Simulation summary

Q: What does LDA give for orthorhombic ordered Al0.5Ga0.5 (Cmcm) (remark: without LO-TO splitting)?
A: The highest Γ-point phonon frequency is 270 cm⁻¹.

Task: estimate the LDA+SOC result for Mg6SnSiNF (F-43m) (-0.8% uniaxial strain along [111]).
Answer: average volume per atom 15.7 Å^3/atom

Q: What does PBEsol give for kyanite (Al2SiO5) (-2.4% uniaxial deformation along [100])?
A: The average volume per atom is 9.1 Å^3/atom.
In experiments on unstrained Al2SiO5 (P-1), the volume is 9.17 Å³/atom (diffraction).

Q: What does PET-OMAD-S (machine-learned potential) give for Ta2MoAs6 (C222) (remark: doubtful: it relaxed to a cell whose proportions differ from the given one's by over 8%; without LO-TO splitting)?
A: The highest Γ-point phonon frequency is 225 cm⁻¹.

Q: What does PET-OMat-S (machine-learned potential) give for tetragonal ScMnC2 (P4/nmm)?
A: The lowest zone-centre optic mode frequency (negative when imaginary) is 121.4 cm⁻¹.

Q: What does PBEsol give for rhombohedral Mn6Te5S (R3)?
A: The max. atomic spin moment ms is 3.726 Bohr magnetons.

Q: What does PBEsol give for rhombohedral Ta3Nb4Co6 (R-3m) (biaxially strained by +0.75% in the (0001) plane)?
A: The mean density of states in a window of roughly ±0.4 eV centred on EF is 1.036 states/eV per atom, the elastic strain energy is 1.730 meV per atom and the mean in-plane stress σ∥ (positive = tensile) is 3.067 GPa.

Task: estimate the PBEsol result for orthorhombic Ni3Cu3Ga2 (Pmmm).
Answer: B0 182 GPa

Q: What does PBEsol give for orthorhombic ordered GaP0.2As0.6Sb0.2 (Imm2) (remark: doubtful: the gap is so narrow that the bands may be inverted)?
A: The CBM effective mass is 0.03 m_0.

Task: estimate the HSE06 result for monoclinic Sr2SnH8 (C2/m) (biaxially strained by -2% in the (001) plane).
Answer: calculated smallest direct gap 3.653 eV, elastic strain energy 2.638 meV per atom and mean in-plane stress σ∥ (positive = tensile) -1.333 GPa

Q: What does r²SCAN+SOC give for trigonal Fr3HF2 (P-3m1)?
A: The average volume per atom is 30.6 Å^3/atom.

Q: What does HSE06 give for trigonal Li2AgF3 (P-3m1) (external pressure of 4.5 GPa)?
A: The average volume per atom is 9.6 Å^3/atom.